Calculated properties

| Compound | Space group | System | experimental value | Method | Remark | Result |
|---|---|---|---|---|---|---|
| B2 NiAl | Pm-3m, No. 221 | - | C44 = 116 GPa | DFT (PBEsol) | - | elastic constant C44 127.8 GPa |
| AuHgPbAs2 | Cm | - | - | PBEsol+D3 | doubtful: it includes the strain energy of another functional's geometry | energy of formation 0.0 eV per atom |
| ZnSnS2 | P-6m2 | on the lattice of CdSnS2 | - | rev-vdW-DF2 | doubtful | density of states within about 0.2 eV of the Fermi level 0.076 states/eV per atom |
| ZnCaO<sub>2</sub> | P3m1, No. 156 | - | - | DFT (LDA) | - | volume 14 Å³ per atom |
| GaN | - | (11-20) plane strained biaxially by +3.6%, remaining dimensions unchanged | - | GFN1-xTB (tight binding) | - | energy relative to the unstrained cell 22.59 meV/atom; mean in-plane stress, positive in tension 7.147 GPa |
| MoTi | Cmmm, No. 65 | - | - | AM05 | without LO-TO splitting | top optical phonon 240 cm⁻¹ |
| AlGa<sub>2</sub>InO<sub>6</sub> | Cm, No. 8 | - | - | SevenNet-l3i5 (machine-learned potential) | - | lowest optical phonon at the zone centre (negative if imaginary) 89.80 cm⁻¹ |
| FeTiLa<sub>2</sub>O<sub>6</sub> | Fm-3m, No. 225 | - | - | DFT (PBEsol) | - | net moment 0.4 μB per atom |
| FeInZn<sub>3</sub>O<sub>6</sub> | Cm, No. 8 | - | - | PBE+U | - | largest spin moment on one atom 4.220 μB |
| CdCsI<sub>2</sub>Br | Pmm2, No. 25 | - | - | hybrid DFT (HSE06) | - | calculated band gap 2.3 eV |
| SiGe5N8 | Pm | -2.4% biaxial strain in the (001) plane | - | DFT (PBEsol) | doubtful | hole mass (harmonic mean over directions) 3.359 m_e; energy relative to the unstrained cell 17.26 meV/atom |
| Pb<sub>2</sub>Si<sub>3</sub>C<sub>2</sub>Ge<sub>3</sub> | Imm2, No. 44 | - | - | DFT (PBE) | - | volume 20 Å³ per atom |
| KO | P-62m, No. 189 | - | - | DFT (r2SCAN) | - | mean electron mass 0.81 electron masses |
| VTi<sub>2</sub>TaSi<sub>4</sub> | Pmm2, No. 25 | P = 8 GPa | - | DFT (PBEsol) | - | longest distance from Si to its first shell of neighbours 2.845 Å; change in volume -4.576 % |
| SiGe | P63/mmc | - | - | WC | - | energy of formation 0.3 eV per atom |
| Al<sub>2</sub>CdSe<sub>4</sub> | Fd-3m, No. 227 | - | Al2CdSe4 (I-4): band gap = 3.07 eV (single crystal, 85 K, transmittance and reflectance) | DFT (LDA) | - | calculated band gap 1.2 eV |
| CoCu | Fd-3m | - | - | DFT (LDA) | doubtful: it includes the strain energy of another functional's geometry | energy relative to the R-3m order -7.788 meV/atom |
| Cd3SiS | P3m1 | on the lattice of Ca3SiS | - | DFT (r2SCAN) | - | density of states within about 0.2 eV of the Fermi level 0.203 states/eV per atom |
| Ru<sub>2</sub>NbTi | Fm-3m, No. 225 | P = 10 GPa | - | SevenNet-0 (machine-learned potential) | without LO-TO splitting | top optical phonon 192 cm⁻¹ |
| Bi<sub>10</sub>SnCu<sub>4</sub> | R3m, No. 160 | - | - | LAK | doubtful: it includes the strain energy of another functional's geometry | energy of formation 0.3 eV per atom |
| WZr<sub>2</sub>HfF<sub>12</sub> | R-3m, No. 166 | - | - | PET-OMat-S (machine-learned potential) | doubtful: it relaxed to a cell whose proportions differ from the given one's by over 8% | lowest optical phonon at the zone centre (negative if imaginary) 37.25 cm⁻¹ |
| NbLaO<sub>4</sub> | P-4m2, No. 115 | cell parameters taken from YNbO<sub>4</sub> | - | DFT (PBEsol) | - | mean distance to the nearest neighbour 2.129 Å; mean distance from the La site to its 4 nearest neighbours 2.267 Å |
| Ti2Cl3I3 | Pm | - | - | vdW-DF-cx | - | net moment 0.0 μB per atom |
| SnO<sub>2</sub> | Fd-3m, No. 227 | - | SnO2 (phase not stated): density = 6950 kg/m³ (tetragonal) | DFT (PBEsol) | - | density 2.894 g/cm³; mean distance to the nearest neighbour 1.915 Å; lattice constant a 8.844 Å; mean distance from the Sn site to its 4 nearest neighbours 1.915 Å |